B2 AlCo; DFT-r2SCAN; density 6.354 g/cm³; mean distance to the nearest neighbour 2.443 Å; lattice constant a 2.821 Å; mean distance from the Co site to its 8 nearest neighbours 2.443 Å; vs experiment: density = 6.07 g/cm³ (pycnometric), a = 2.86 Å (CsCl type)
BiGe2Sb3Se8 (Cm, No. 8); rev-vdW-DF2; density 6.303 g/cm³; mean distance to the nearest neighbour 2.684 Å; lattice constant a 25.76 Å; lattice constant b 4.011 Å; lattice constant c 6.911 Å; β of the conventional cell 94.50 °
α-Ga2O3 (R-3c, No. 167); DFT-PBEsol; density 6.412 g/cm³; mean distance to the nearest neighbour 1.931 Å; lattice constant a 5.000 Å; lattice constant c 13.45 Å; shortest distance from Ga to another atom 1.931 Å; vs experiment: density = 6.48 g/cm³ (α, 293 K), a = 4.98, c = 13.49 Å (corundum type)
BN2Sc (Pmmn, No. 59); DFT-PBE; density 3.552 g/cm³; mean distance to the nearest neighbour 1.660 Å; lattice constant a 2.844 Å; lattice constant b 4.801 Å; lattice constant c 5.738 Å; mean distance from the Sc site to its 3 nearest neighbours 2.061 Å
PdSi (F-43m, No. 216); DFT-PBEsol; density 5.729 g/cm³; vs experiment: PdSi (MnP type, Pnma): density = 7.693 g/cm³ (X-ray density)
WC-type NNb; DFT-PBE; density 8.168 g/cm³; mean distance to the nearest neighbour 2.231 Å; lattice constant a 2.954 Å; lattice constant c 2.875 Å; shortest distance from Nb to another atom 2.231 Å; vs experiment: a = 2.94, c = 2.79 Å (diffraction); NNb (hexagonal): density = 8.43 g/cm³
willemite-II N4Si3 (I-43d, No. 220); DFT-PBEsol; density 3.461 g/cm³; mean distance to the nearest neighbour 1.748 Å; lattice constant a 6.457 Å; shortest distance from Si to another atom 1.748 Å; vs experiment: N4Si3 (β, P63/m): density = 3.187 g/cm³ (calculated from lattice constants)
luzonite-type InGa3P4 (P-43m); DFT-PBE; density 4.188 g/cm³; mean distance to the nearest neighbour 2.419 Å; lattice constant a 5.621 Å; mean distance from the P site to its 4 nearest neighbours 2.435 Å
RuSi (F-43m, No. 216); DFT-PBE; density 5.713 g/cm³; mean distance to the nearest neighbour 2.302 Å; lattice constant a 5.315 Å; shortest distance from Ru to another atom 2.302 Å; vs experiment: RuSi (cubic): density = 8.3 g/cm³ (from unit cell size, the other of two cubic modifications, X-ray powder diffraction)
InTe (P63/mmc, No. 194); PBE+D3(BJ); density 5.710 g/cm³; mean distance to the nearest neighbour 2.822 Å; lattice constant a 4.306 Å; lattice constant c 17.56 Å; mean distance from the Te site to its 3 nearest neighbours 2.858 Å; vs experiment: InTe (I4/mcm): density = 6.29 g/cm³ (298 K)
CsKHfF6 (P3m1); DFT-PBEsol; density 4.800 g/cm³; mean distance to the nearest neighbour 2.194 Å; lattice constant a 6.180 Å; lattice constant c 4.858 Å; mean distance from the K site to its 12 nearest neighbours 3.128 Å
Ge3Pb (P3m1, No. 156); DFT-PBE; density 6.239 g/cm³; mean distance to the nearest neighbour 2.576 Å; lattice constant a 4.279 Å; lattice constant c 7.136 Å; mean distance from the Pb site to its 4 nearest neighbours 2.717 Å
YScN2 (Cm); DFT (LDA); density 5.407 g/cm³; mean distance to the nearest neighbour 2.272 Å; lattice constant a 17.01 Å; lattice constant b 3.276 Å; lattice constant c 5.678 Å; β of the conventional cell 109.5 °
ordered Ga0.5Al1.5O3 (R3, No. 146); DFT-PBE; density 4.513 g/cm³; mean distance to the nearest neighbour 1.887 Å; lattice constant a 4.872 Å; lattice constant c 13.24 Å; mean distance from the Ga site to its 6 nearest neighbours 2.025 Å
LaNi2Ge2 (I4/mmm); DFT-PBE; density 7.560 g/cm³; mean distance to the nearest neighbour 2.569 Å; lattice constant a 4.217 Å; lattice constant c 9.919 Å; mean distance from the La site to its 16 nearest neighbours 3.262 Å; vs experiment: a = 4.186, c = 9.904 Å (ThCr2Si2-type body-centred tetragonal, 300 K, powder XRD)
ordered W0.5Mo0.5 (Cmmm, No. 65); DFT (LDA); density 15.31 g/cm³; mean distance to the nearest neighbour 2.699 Å; lattice constant a 3.118 Å; lattice constant b 4.406 Å; lattice constant c 4.418 Å; shortest distance from W to another atom 2.699 Å
ordered Hf0.5Ti0.5WMo (Imm2, No. 44); DFT-PBEsol; density 12.64 g/cm³; mean distance to the nearest neighbour 2.774 Å; lattice constant a 5.232 Å; lattice constant b 5.299 Å; lattice constant c 7.447 Å; mean distance from the Ti site to its 16 nearest neighbours 3.121 Å
Ge2Zn3 (P4/mbm, No. 127); DFT-r2SCAN; density 6.514 g/cm³; mean distance to the nearest neighbour 2.578 Å; lattice constant a 6.677 Å; lattice constant c 3.904 Å; mean distance from the Zn site to its first shell of neighbours 2.749 Å
AlIn2P2As (I-4m2); DFT-PBEsol; density 4.457 g/cm³; mean distance to the nearest neighbour 2.484 Å; lattice constant a 4.105 Å; lattice constant c 17.40 Å; mean distance from the In site to its 4 nearest neighbours 2.571 Å
beta-AlGaO3 (C2/m); DFT-PBE; density 4.710 g/cm³; mean distance to the nearest neighbour 1.866 Å; lattice constant a 12.16 Å; lattice constant b 2.992 Å; lattice constant c 5.785 Å; β of the conventional cell 104.3 °
ordered PbTi0.5Hf0.5O3 (I4mm, No. 107); DFT-PBEsol; density 9.342 g/cm³; mean distance to the nearest neighbour 2.059 Å; lattice constant a 5.656 Å; lattice constant c 8.186 Å; mean distance from the Hf site to its 6 nearest neighbours 2.076 Å
AlSb (F-43m, No. 216); DFT-PBEsol; density 4.208 g/cm³; mean distance to the nearest neighbour 2.671 Å; lattice constant a 6.169 Å; mean distance from the Sb site to its 4 nearest neighbours 2.671 Å; vs experiment: density = 4.26 g/cm³ (300 K), a = 6.136 Å (zincblende, 298 K)
NbWCSi (P4/mmm); DFT-PBE; density 9.629 g/cm³; mean distance to the nearest neighbour 2.388 Å; lattice constant a 3.376 Å; lattice constant c 4.793 Å; mean distance from the W site to its 6 nearest neighbours 2.390 Å
Br2NNa4P (P3m1, No. 156); DFT-PBE; density 2.620 g/cm³; mean distance to the nearest neighbour 2.576 Å; lattice constant a 4.174 Å; lattice constant c 12.46 Å; mean distance from the Br site to its 6 nearest neighbours 3.025 Å
In3LaSi2 (P6/mmm, No. 191); DFT-PBEsol; density 6.366 g/cm³; mean distance to the nearest neighbour 2.958 Å; lattice constant a 5.960 Å; lattice constant c 4.574 Å; mean distance from the In site to its 8 nearest neighbours 2.921 Å
Ge2SbAsSe5 (P3m1); rev-vdW-DF2; density 5.685 g/cm³; mean distance to the nearest neighbour 2.769 Å; lattice constant a 3.953 Å; lattice constant c 15.90 Å; mean distance from the Se site to its first shell of neighbours 2.821 Å
Nb2O5 (I4/mmm, No. 139); DFT-PBE; density 3.294 g/cm³; mean distance to the nearest neighbour 1.918 Å; lattice constant a 5.270 Å; mean distance from the Nb site to its 5 nearest neighbours 1.926 Å; vs experiment: Nb2O5 (phase not stated): density = 4.568 g/cm³ (single crystal, specific gravity, crystals from hydrosulphate fusion)
ReTaYZn (F-43m, No. 216); DFT-PBEsol; density 12.19 g/cm³; mean distance to the nearest neighbour 2.847 Å; lattice constant a 6.574 Å; mean distance from the Y site to its 8 nearest neighbours 2.847 Å
InN4SbSr2 (C2/m, No. 12); DFT-PBE; density 6.508 g/cm³; mean distance to the nearest neighbour 2.341 Å; lattice constant a 11.78 Å; lattice constant b 3.458 Å; lattice constant c 5.964 Å; β of the conventional cell 100.7 °
VTaO4 (Cmmm); DFT-PBE; density 7.255 g/cm³; mean distance to the nearest neighbour 2.003 Å; lattice constant a 6.617 Å; lattice constant b 6.743 Å; lattice constant c 3.035 Å; shortest distance from V to another atom 2.007 Å
Mg3O4Sn (Pm-3m, No. 221); DFT-PBE; density 4.422 g/cm³; mean distance to the nearest neighbour 2.289 Å; lattice constant a 4.579 Å; mean distance from the Sn site to its 6 nearest neighbours 2.289 Å
HgMg2S3 (P3m1, No. 156); DFT-PBEsol; density 4.056 g/cm³; mean distance to the nearest neighbour 2.470 Å; lattice constant a 4.061 Å; lattice constant c 19.80 Å; mean distance from the Mg site to its 4 nearest neighbours 2.461 Å